Ce3TaO6Cl3 (P63/m): theory against experiment

Lattice constant c. Calculations give 5.337 Å with DFT (PBEsol). In the lab it is 5.356 Å (diffraction).

Volume. Calculations give 14.92 Å³/atom with DFT (PBEsol) and 15.81 Å³/atom with PET-OMat-S (machine-learned potential). Measurements give 15.49 Å³/atom (diffraction).

Lattice constant a. Calculations give 9.162 Å with DFT (PBEsol). Experiment gives 9.317 Å (diffraction).